{"compound": "Ba3Sc2Cr2As2O5", "space_group": "I4/mmm, #139", "system": "-3% biaxial strain in the (100) plane", "method": "PBEsol+DMFT", "maximum PM-phase persistent d-shell moment [μB]": 3.732, "instantaneous d-shell moment (maximum over sites) [μB]": 3.950}
{"compound": "Hg2Zn3Te5", "space_group": "I-4m2, #119", "system": "+3% biaxial strain in the (001) plane", "method": "r²SCAN", "strain perpendicular to the (001) plane [%]": -3.720}
{"compound": "Ba3Ta2O3S4", "space_group": "P63, #173", "method": "LDA", "V/N [A^3/atom]": 21.8}
{"compound": "CSi4", "space_group": "I41/amd, #141", "method": "vdW-DF3-opt2", "remark": "doubtful: it includes the strain energy of another functional's geometry", "ΔHf [eV atom⁻¹]": 0.24}
{"compound": "SrCoPdO6", "space_group": "P-31m, #162", "system": "+1% uniaxial strain along [0001]", "method": "r²SCAN", "remark": "doubtful", "strain energy Es [meV/atom]": 0.249}
{"compound": "Sn3Mg2Se2Te3", "space_group": "Immm, #71", "system": "+1.5% biaxial strain in the (001) plane, other dimensions held", "method": "HSE06", "calculated band gap [eV]": 0.76}
{"compound": "W4Ru2CoCu", "space_group": "Amm2", "method": "PET-OMat-S (machine-learned potential)", "bulk modulus B [GPa]": 256}
{"compound": "Pt6HfGe4", "space_group": "P-6m2, #187", "method": "PBEsol", "bulk modulus B [GPa]": 177}
{"compound": "Lu3Ru2Al", "space_group": "P4/mmm, #123", "system": "-1.2% biaxial strain in the (001) plane", "method": "mBEEF", "calculated band gap [eV]": 0.00}
{"compound": "Ru3Ni", "space_group": "P4/mmm", "method": "r²SCAN", "V/N [A^3/atom]": 12.8}
{"compound": "Ag3AsS4", "space_group": "Pmn21, #31", "measured": "volume = 22.33 Å³/atom (diffraction)", "method": "r²SCAN", "V/N [A^3/atom]": 22.5}
{"compound": "CaGa", "space_group": "Pnma", "method": "optPBE-vdW", "density of states within about 0.2 eV of the Fermi energy [states/eV per atom]": 0.640}
{"compound": "V5Ge3", "space_group": "P63/mcm", "system": "+2% uniaxial strain along [1-100]", "method": "PBEsol", "remark": "doubtful: this method may have relaxed the cell to another structure than the given one", "magnetic moment per atom [μB per atom]": 0.00}
{"compound": "AgAlS2", "space_group": "Pna21", "system": "+3% uniaxial strain along [001]", "method": "PBEsol", "strain energy Es [meV/atom]": 5.190, "σ (uniaxial, tension positive) [GPa]": 2.720}
{"compound": "LaIr2Ga2", "space_group": "I4/mmm, #139", "method": "SCAN", "density of states within about 0.2 eV of the Fermi energy [states/eV per atom]": 0.400}
{"compound": "Sn3Be2Se3Te2", "space_group": "R3m, #160", "system": "at 4 GPa", "method": "PBEsol", "calculated band gap [eV]": 0.00}